Computed values

Ni3Sn4 (#12)
functional: PBEsol
D_calc: 8.84 g/cm^3
energy above the convex hull of competing phases: -15 meV atom⁻¹
N(E_F): 0.40 per eV per atom
experiment: density = 8.65 g/cm³ (298 K)

MgZnGa2 (#123)
functional: isotropic Eliashberg theory in r²SCAN
T_c (iso. Eliashberg, r2SCAN): 3.3 K

Rh3Pd2 (R-3m)
functional: r²SCAN+rVV10
enthalpy of formation: 0.03 eV/atom

PdSnSe (#198)
functional: Meep, on r²SCAN
248 nm extinction ratio as a wire-grid polarizer: 24.1 dB
TM transmittance of the wire-grid polarizer at 248 nm: 45 %

lithium antimony hexafluoride (LiSbF6) (#148)
functional: HSE06
n-type Fermi surface complexity factor N_v*K* from HSE06: 1
effective mass m* of electrons along the axis of smallest mass from the HSE06 hybrid functional: 0.98 m₀
largest principal electron effective mass (HSE06): 1.07 m₀
assured electron complexity factor (HSE06): 1
assured conduction-band density of states effective mass at the HSE06 level: 1.01 m₀

hafnium digermanide (HfGe2) (#180), (0001) surface
functional: r²SCAN
surface formation energy: 1.68 J m-2

PbTaS2 (#187)
functional: r²SCAN, from the optical spectrum
ħω_p (Drude): 4.25 eV

Ba2WO5 (#62), gap: HSE06, wavelength: 589, thickness: 500
functional: r²SCAN with independent particles and HSE06's gap, where absorption reaches 1 per μm
remark: by direct transitions alone, 0.08 eV above the indirect gap
photon energy at which the absorption coefficient reaches 1 μm⁻¹: 4.40 eV

Sr2MgWO6 (I4/m)
functional: HSE06
theoretical min. direct gap: 4.58 eV
D_calc: 6.45 g/cm^3
energy above the convex hull of competing phases: -46 meV atom⁻¹
experiment: optical gap = 3.6 eV (at room temperature, from the onset of optical absorption)

Sr2Cu(OH)6 (P21/c)
functional: PBEsol, on the structure from r²SCAN+U
clamped-ion dielectric permittivity within GGA-PBEsol: 3.51

Cu2ZnGeTe2S2 (#5)
functional: HSE06
largest principal value of the lattice thermal conductivity tensor at room temperature (HSE06, phonon BTE): 5.54 W/(m K)

Cs2TlMoF6 (Fm-3m)
functional: r²SCAN+U
D_calc: 5.40 g/cm^3
energy above the convex hull of competing phases: -24 meV atom⁻¹
experiment: density = 5.32 g/cm³ (elpasolite, powder)